Calculations on NbP (I41md) with PBEsol yield a C44 of 97.67 GPa, a ν (Hill average) of 0.276, a longitudinal sound speed in the polycrystalline material of 7.232 km/s, an aggregate shear-wave velocity V_S of 4.021 km/s and a Debye temperature from elastic wave velocities of 532.6 K. In the lab, it shows a C44 of 109 GPa (tetragonal non-centrosymmetric, single crystal, 77 K, ultrasound pulse-echo).
Calculations on BiIO4Sc2 (P4/mmm) with MACE-MPA-0 (machine-learned potential) yield a C44 of 9.94 GPa.
Calculations on C4Ge3PbSi6 (R3m) with MACE-MPA-0 (machine-learned potential) (remark: doubtful: it relaxed to a cell whose proportions differ from the given one's by over 8%) yield a C44 of 14.73 GPa.
With PET-MAD-S 1.6 (machine-learned potential), we obtain for MoTi2N3 (P-3m1) a C44 of 189.8 GPa, a ν (Hill average) of 0.286, a longitudinal sound speed in the polycrystalline material of 8.195 km/s, an aggregate shear-wave velocity V_S of 4.486 km/s and a Debye temperature from elastic wave velocities of 699.7 K.
Calculations on Al4CoPtRh2 (P4/mmm) with MACE-MPA-0 (machine-learned potential) yield a C44 of 96.69 GPa, a ν (Hill average) of 0.336, a longitudinal sound speed in the polycrystalline material of 5.794 km/s, an aggregate shear-wave velocity V_S of 2.878 km/s and a Debye temperature from elastic wave velocities of 405.4 K.
Calculations on CoFeGe2Mn2 (P-6m2) with MACE-MPA-0 (machine-learned potential) yield a C44 of 32.65 GPa, a ν (Hill average) of 0.317, a longitudinal sound speed in the polycrystalline material of 5.038 km/s, an aggregate shear-wave velocity V_S of 2.609 km/s and a Debye temperature from elastic wave velocities of 374.0 K.
Calculations on ordered Ga0.5Al0.5P (P-4m2) with PET-MAD-S 1.6 (machine-learned potential) yield a C44 of 62.79 GPa, a ν (Hill average) of 0.248, a Vickers hardness (empirical model) of 7.281 GPa, a longitudinal sound speed in the polycrystalline material of 6.672 km/s, an aggregate shear-wave velocity V_S of 3.864 km/s and a Debye temperature from elastic wave velocities of 467.3 K.
With LDA, we obtain for BrMg2Sb (R3m) (remark: doubtful) a C44 of 8.96 GPa and a ν (Hill average) of 0.378.